Computed values

bromine on the Ge(111) surface strained by +1%
functional: our DFT code (LDA)
grafting energy: -0.652 eV per site

Sc-Ni-Pb-Bi compound Sc<sub>2</sub>Ni<sub>2</sub>PbBi (P-4m2), (001) surface plane
functional: RPBE
adsorption energy of C by RPBE: 2.85 eV

Th-Ni compound ThNi (Cmcm)
functional: r²SCAN+rVV10
largest atomic moment: 0.04 μB
magnetisation: 0.04 T
size of the spin polarisation at Fermi level: 15 %
lead of parallel spins over the best other order: 2 meV per magnetic atom

Ge<sub>2</sub>SeS (P2<sub>1</sub>/m), (100) surface plane
functional: band alignment in G0W0 (on r²SCAN's bands)
ionisation energy by G0W0: 5.52 eV
electron affinity by G0W0: 3.79 eV
expt.: Ge2SeS (alloy, Pnma): ionisation energy 5.6 eV (XPS)

LiGaGeO4 (P4122)
functional: r²SCAN+rVV10
density-of-states mass of the electrons: 0.34 mₑ
electron mass in the lightest direction: 0.34 mₑ
electron mass in the heaviest direction: 0.35 mₑ
electrons' distance to the next band at their edge: 2.26 eV
density-of-states mass of the holes: 7.87 mₑ
hole mass in the lightest direction: 4.65 mₑ

potassium lutetium copper sulfide (K<sub>3</sub>Lu<sub>2</sub>Cu<sub>3</sub>S<sub>6</sub>) (C2/m), element: Cu, temperature: 600, vacancies: 0
functional: PET-MAD, by classical dynamics
log10 of Cu's tracer diffusion coefficient (or its upper limit) at 600 K in the perfect crystal, in dynamics under a universal potential: -5.32 cm²/s
log10 of Cu's ionic conductivity (or its upper limit) at 600 K in the perfect crystal, in dynamics under a universal potential: -0.43 S/cm
activation energy of Cu's diffusion in the perfect crystal, in dynamics under a universal potential: 0.16 eV

Eu<sub>3</sub>O<sub>4</sub>Br (P4/mmm)
functional: DFT (r2SCAN)
remark: the magnetic order is undecided
net magnetic moment: 2.25 μB/atom

YHTe (P-6m2), (11-20) surface plane
functional: r²SCAN+rVV10
surface energy: 1.01 J/m2

body-centered cubic W, (211) surface plane
functional: DFT-PBE
work function: 4.33 eV
expt.: work function 4.5 eV ((211) face, photoelectric)

kieserite-type MgSeO4·H2O (C2/c)
functional: DFT-PBEsol
net magnetic moment: 0.00 μB/atom

zinc beryllium sulfide (ZnBeS<sub>2</sub>) (P-4m2)
functional: DD-RSH-CAM with spin-orbit coupling
computed excess of the least direct gap over the band gap by DD-RSH-CAM: 0.05 eV

La<sub>2</sub>PCl<sub>2</sub> (R-3m)
functional: vdW-DF3-opt2
exfoliation energy: 13.1 meV/Å²

BaAu2Ge2 (I4/mmm), (103) surface
functional: DFT-PBE
surface energy: 0.50 J/m2

In<sub>2</sub>AsP strained by +2%
functional: VASP (mBJ)
radiative coefficient B: 0.422 10⁻¹⁰ cm³/s
log10 of the direct electron Auger coefficient Cn: -29.79 cm⁶/s
height of the lowest X or L valley: 0.876 eV

Na2SrO2 (P-3m1)
functional: evGW0 from r²SCAN
least direct gap by evGW0: 5.48 eV

rubidium sodium tungsten oxide (Rb<sub>3</sub>NaW<sub>2</sub>O<sub>8</sub>) (P-3m1)
functional: DD-r²SCANH with spin-orbit coupling
excess of the least direct gap over the band gap by DD-r2SCANH: 0.03 eV

sodium tantalum nitride (NaTa<sub>3</sub>N<sub>5</sub>) (Cmcm)
functional: DFT-PBE
volume: 12.0 Å³/atom
expt.: volume 11.69 Å³/atom (diffraction)

Si: silicon with 5 H added, structure 264a6f
functional: our DFT code (PBEsol)
energy from the start: -0.03 eV

Pt<sub>2</sub>GeTe (P3m1)
functional: DFT (r2SCAN)
formation energy: -0.30 eV/atom

D023-ZrGa<sub>3</sub>, (112) surface plane
functional: DFT (r2SCAN)
surface energy: 1.28 J/m2

Cr³⁺-doped Cs<sub>2</sub>KAlBr<sub>6</sub>
functional: our DFT code and PySCF (periodic CASCI)
²E level: 1.655 eV
Stokes shift of ⁴T2: 0.282 eV
emission energy: 1.004 eV

ZrGeSb (P4/nmm), (001) surface plane
functional: PET-MAD, on structures that it relaxed and DFT didn't
remark: on (001), nearest to Sb
barrier to splitting gaseous NH3 by a learned potential, which relaxed the structures: 0.82 eV
barrier to splitting adsorbed NH3 by a learned potential, which relaxed the structures: 1.45 eV
transition-state energy for splitting NH3 by a learned potential, which relaxed the structures: 0.82 eV
energy of NH3's fragments side by side by a learned potential, which relaxed the structures: 0.35 eV

Ca2AgSi2 (Cmcm)
functional: DFT (r2SCAN)
density: 3.55 g/cm³
cohesive energy: 3.76 eV/atom
states at Fermi level: 0.297 per eV per atom

Ce-Rh compound CeRh<sub>3</sub> (Pm-3m)
functional: DFT (r2SCAN)
net magnetic moment: 0.00 μB/atom